ErNbO4 in Cmmm | PBE | formation energy per atom -2.97 eV per atom
ordered W0.5Mo0.5PI in P-6m2 | SevenNet-0 (machine-learned potential) (remark: doubtful: it includes the strain energy of another functional's geometry) | formation energy per atom 0.02 eV per atom
Co2FeAl in Fm-3m | PBEsol | formation energy per atom -0.35 eV per atom; vs measured: Co2FeAl (alloy, Pm-3m): formation enthalpy -90 kJ/mol (298 K, high-temperature direct synthesis calorimetry)
Sc2O2Se in I-4m2 | LDA | formation energy per atom -3.03 eV per atom